Computed values

Q: What does DFT (PBEsol) give for trigonal MgCd2ZnS4 [P3m1] (on the lattice of MgCd2ZnSe4) (remark: doubtful)?
A: The ε_∞ (isotropic average) is 5.764 and the n_avg (long-wavelength limit, mean over directions) is 2.401.

Q: What does DFT (r2SCAN) give for MgScGaSnN4 [Pm] (+2.4% biaxial strain in the (100) plane)?
A: The ε_∞ (isotropic average) is 5.908.

Task: estimate the DFT (PBE) result for orthorhombic zirconium germanate (ZrGeO4) [Cmmm] (+3% uniaxial strain along [100]).
Answer: ε_∞ (isotropic average) 4.917 and n_avg (long-wavelength limit, mean over directions) 2.217

Task: estimate the DFT (PBE) result for zinc telluride (ZnTe) (-1.5% uniaxial strain along [110]) (remark: doubtful).
Answer: ε_∞ (isotropic average) 9.037
When unstrained ZnTe (F-43m) is measured, the electronic permittivity is 7.28 (300 K).

Task: estimate the DFT (r2SCAN) result for rutile titanium dioxide [P4_2/mnm] (+1% biaxial strain in the (001) plane).
Answer: ε_∞ (isotropic average) 6.952, n_avg (long-wavelength limit, mean over directions) 2.637 and birefringence n_∥ − n_⊥ relative to the optic axis 0.259
Experiment gives unstrained TiO2 (rutile, P42/mnm) an electronic permittivity of 7.37 (weighted mean over directions), a refractive index of 2.7 (in air) and a size of the birefringence of 0.287 (visible).

Q: What does DFT (LDA) give for vacancy-ordered double perovskite Cs2TeCl6 [Fm-3m]?
A: The ε_∞ (isotropic average) is 3.443.

Task: estimate the DFT (r2SCAN) result for tetragonal zirconium disulfide (ZrS2) [P4_2/nmc] (remark: doubtful).
Answer: ε_∞ (isotropic average) 11.97
In the lab, ZrS2 (P-3m1) shows an electronic permittivity of 9.23 (in the basal plane, infrared reflectivity).

Task: estimate the DFT (PBEsol) result for α-PbO2-type SnO2 [Pbcn] (+2% biaxial strain in the (010) plane, other dimensions held) (remark: doubtful).
Answer: ε_∞ (isotropic average) 5.287 and n_avg (long-wavelength limit, mean over directions) 2.299
Measurements on unstrained SnO2 (rutile, P42/mnm) find an electronic permittivity of 3.92 (low temperature) and a refractive index of 2.006.

Q: What does DFT (PBE) give for tetragonal germanium dioxide (+1% biaxial strain in the (100) plane) (remark: doubtful)?
A: The ε_∞ (isotropic average) is 4.694 and the n_avg (long-wavelength limit, mean over directions) is 2.167.
Experiment gives unstrained GeO2 (P42/mnm) an electronic permittivity of 4.1 (in the basal plane). Experiment gives unstrained GeO2 (tetragonal, rutile, P42/mnm) a refractive index of 2.05.

Task: estimate the DFT (PBEsol) result for cubic magnesium arsenide (Mg3As2) [Pn-3m] (on the lattice of Mg3P2) (remark: doubtful).
Answer: ε_∞ (isotropic average) 9.090 and n_avg (long-wavelength limit, mean over directions) 3.015

Q: What does DFT (PBE) give for marshite (copper(I) iodide) (at 8 GPa)?
A: The ε_∞ (isotropic average) is 6.626.
In experiments on CuI (zincblende, F-43m) at ambient pressure, the electronic permittivity is 5.5.

Task: estimate the DFT (PBE) result for rhombohedral K4ZnSbAs [R3m] (remark: doubtful).
Answer: ε_∞ (isotropic average) 5.205

Task: estimate the DFT (LDA) result for cubic perovskite cesium magnesium fluoride (+2.4% biaxial strain in the (001) plane).
Answer: ε_∞ (isotropic average) 2.497, n_avg (long-wavelength limit, mean over directions) 1.580 and birefringence n_∥ − n_⊥ relative to the optic axis 0.000

Q: What does DFT (PBE) give for WZ aluminum arsenide (+2% biaxial strain in the (0001) plane) (remark: doubtful)?
A: The ε_∞ (isotropic average) is 9.702 and the n_avg (long-wavelength limit, mean over directions) is 3.115.
As measured, unstrained AlAs (sphalerite, F-43m) has an electronic permittivity of 8.16 (extrapolated to high frequency). As measured, unstrained AlAs (zincblende, F-43m) has a refractive index of 3.178 (300 K).

Q: What does DFT (LDA) give for aluminum antimonide (AlSb)?
A: The ε_∞ (isotropic average) is 11.87.
When it is measured, the electronic permittivity is 10.24 (zincblende, from refractive index).

Q: What does DFT (PBEsol) give for trigonal BaAlGeH [P3m1] (remark: doubtful)?
A: The ε_∞ (isotropic average) is 15.37 and the n_avg (long-wavelength limit, mean over directions) is 3.921.